Simulation summary

compound & symmetry & system & theory & volume per atom [A^3/atom] & measured \\
\hline
Cd3In2GeO8 & Cm & -0.5% biaxial strain in the (001) plane & SevenNet-0+D3(BJ) (machine-learned potential) & 13.8 & - \\
Ru$_{2}$Si$_{5}$ & P4/mmm, no. 123 & - & MACE-MPA-0 (machine-learned potential) & 14.9 & - \\
MnFeNi6 & P4/mmm & at 5 GPa & SevenNet-0 (machine-learned potential) & 10.9 & - \\
rutile ZnF$_{2}$ & P4$_{2}$/mnm, no. 136 & - & PET-OMat-S (machine-learned potential) & 12.2 & volume 11.56 Å³/atom (diffraction) \\
RbNaH$_{2}$O$_{2}$ & Pm, no. 6 & -1% uniaxial strain along [001] & PBEsol & 15.6 & - \\
NbSiC$_{2}$ & R3m, no. 160 & - & PET-MAD-S 1.6 (machine-learned potential) & 12.2 & - \\
GaAl$_{2}$ & I4/mmm, no. 139 & at 4 GPa & PBEsol & 15.7 & - \\
pyrochlore Bi$_{2}$Sn$_{2}$O$_{7}$ & Fd$\bar{3}$m, no. 227 & at 3 GPa & PBEsol & 13.4 & - \\